Compound	Space group	System	expt.	Functional	Remark	Result
RbLiF2	C2/c	+2% uniaxial strain along [100], other dimensions held	-	PBEsol	-	average nearest-neighbor distance 2.081 Å; shortest Li–X distance (X in the first shell) 1.824 Å; maximum distance from Li to its first-shell neighbors 1.884 Å
MoSTe	-	2D form	-	Stillinger-Weber (force field)	without LO-TO splitting	highest optical phonon frequency at Γ 485 cm-1
YScN2	C2/m	-	-	PET-OMAD-S (machine-learned potential)	-	formation energy per atom -1.9 eV atom⁻¹
PbTiSb2	R3m	-2.4% uniaxial strain along [0001]	-	PBE	-	volume per atom 36 A^3/atom
YSc	P-6m2	-2.4% (0001) biaxial strain	-	PBEsol+SOC	-	near-Fermi-level density of states (DOS, window half-width ≈ 0.2 eV) 2.025 states/eV per atom; average v_F 2.167 10⁵ m/s
ordered Ba0.5Sr0.5RuO3	Imm2	-1.6% (001) biaxial strain	-	PBE	-	net spin moment 0.4 μB/atom
vacancy-ordered layered perovskite cesium bismuth bromide	-	-	highest zone-centre phonon 192 cm⁻¹ (trigonal (I), powder, 300 K, Raman)	r²SCAN	without LO-TO splitting	highest optical phonon frequency at Γ 190 cm-1
MgCoO2	R-3m	-	-	LDA	-	near-Fermi-level density of states (DOS, window half-width ≈ 0.2 eV) 0.764 states/eV per atom; average v_F 1.094 10⁵ m/s; spin polarisation in the vicinity of the Fermi level -100 %; largest local spin magnetic moment μ_spin 2.543 μ_B
tetragonal strontium zirconate	-	uniaxial strain ε = -0.8% along [001]	unstrained SrZrO3 (Pnma): volume 13.79 Å³/atom (diffraction)	rigid-ion Morse (force field)	-	volume per atom 14 A^3/atom
rutile zinc fluoride	-	+1.6% (001) biaxial strain	unstrained ZnF2 (P42/mnm): volume 11.56 Å³/atom (diffraction)	PBE	-	volume per atom 12 A^3/atom
Pb2TiVS6	Pmm2	-	-	HSE06	-	largest local spin magnetic moment μ_spin 0.968 μ_B
MgZnO2	Pmc21	-	-	PET-OMat-S (machine-learned potential)	-	ΔE relative to the Cm configuration -0.707 meV per atom